Formula  Space group  Case  expt.  Theory  Remark  Result
Pt5TlPb  P4/mmm  -  -  PET-MAD-S 1.6 (machine-learned potential)  -  softest optical mode frequency at q = 0 (negative if unstable) 55.13 1/cm
Li2La2Ti3O10  I4/mmm  +1.5% biaxial strain in the (110) plane, other dimensions held  -  PBEsol  -  conduction-band effective mass 0.59 m_0
Mo1 N2 W1  #194  -  -  MACE-MPA-0 (machine-learned potential)  -  softest optical mode frequency at q = 0 (negative if unstable) 86.10 1/cm
L10 NiPt  #123  spins antiparallel between neighbouring (001) planes  Ni0.5Pt0.5 (alloy, Fm-3m): ordered moment = 0.28 μB (for Ni, magnetic diffuse neutron scattering)  PBEsol  -  largest local magnetic moment (spin contribution) 0.000 Bohr magnetons; ΔE relative to the ferromagnetic (FM) start 21.62 meV per Ni atom
Al1 Ga5 P6  #6  -  -  LDA  -  orientationally averaged effective hole mass (harmonic average) 0.211 m_0
Nb1 P2 Ta1  #187  uniaxial strain ∥ [1-100]: -1%  -  PBE  -  density of states within about 0.2 eV of the Fermi energy 0.171 states/eV per atom; Fermi-surface average of vF 3.650 10⁵ m/s; strain energy 1.069 meV per atom; σ_uniaxial (tensile > 0) -2.154 GPa
Ga3 In1 S4  #156  -  -  HSE06  -  calculated band gap Eg 2.13 eV
SnO2  P42/nmc  -  SnO2 (rutile, P42/mnm): highest zone-centre phonon = 777 cm⁻¹ (single crystal, B2g mode)  PBEsol  doubtful; without LO-TO splitting  maximum zone-center phonon frequency (no LO-TO splitting) 703 1/cm
Al1 In1 O6 Sc2  #146  +1% (0001) biaxial strain  -  LDA  -  calculated band gap Eg 3.15 eV
Ga1 In1 N2  #160  -  -  mBJ  -  conduction-band effective mass 0.14 m_0
Fe3 Li1  #221  -  -  PET-OMat-S (machine-learned potential)  -  V/N 11.6 Å³ per atom
As1 Cu2 Mn2 Sb1  #99  -  -  PET-OMat-S (machine-learned potential)  -  softest optical mode frequency at q = 0 (negative if unstable) 58.53 1/cm
cubic perovskite SrTiO3  -  -  -  PBEsol  doubtful  softest optical mode frequency at q = 0 (negative if unstable) -61.68 1/cm
Ge1 Nb2 O8 Ta1  #25  at 4 gigapascals  -  PET-MAD-S 1.6 (machine-learned potential)  -  V/N 10.5 Å³ per atom
Co1 Se1  -  2D slab  -  PBE  -  density of states within about 0.2 eV of the Fermi energy 0.887 states/eV per atom; spin polarization P close to the Fermi level 43.69 %; largest local magnetic moment (spin contribution) 0.413 Bohr magnetons
S2 Se1 Te1 Zn4  #156  P3m1 atomic arrangement with 30% mixed pairs  -  PBEsol  -  crystal density 5.012 g/cm³; mean nearest-neighbour (NN) spacing 2.378 Å; lattice parameter a 3.956 Å; lattice parameter c 26.02 Å
antifluorite Rb2S  -  -  -  B3PW91  -  calculated band gap Eg 3.51 eV
Al1 As5 Ga4  #82  -  -  PET-OMat-S+D3(BJ) (machine-learned potential)  -  θD^el 330.4 K
Bi1 O4 Sb1  #115  -  Bi1 O4 Sb1 (C2/c): volume = 12.86 Å³/atom (293 K, diffraction)  PBEsol  -  V/N 12.7 Å³ per atom
HfZr2N3  P63/mmc  -  -  WC  doubtful: it includes the strain energy of another functional's geometry  formation energy from the elements -1.91 eV atom⁻¹
InGa2As2P  P3m1  -  -  PBEsol+D3(BJ)  -  V/N 23.1 Å³ per atom
Ba1 Cu2 I1 P1  #107  -  -  PBE0  -  calculated Eg (direct) 2.068 eV
cubic CsPbF3  #221  -2% (001) biaxial strain  unstrained CsPbF3 (Pm-3m): volume = 21.77 Å³/atom (diffraction)  WC  -  V/N 21.9 Å³ per atom
Al4PN3  P-43m  -  -  optB86b-vdW  -  Voigt–Reuss–Hill shear modulus 84.82 GPa; Hill-averaged Young's modulus 214.8 GPa; c11 224.1 GPa; c12 117.8 GPa; c44 116.0 GPa; Poisson's ratio (Voigt–Reuss–Hill average) 0.266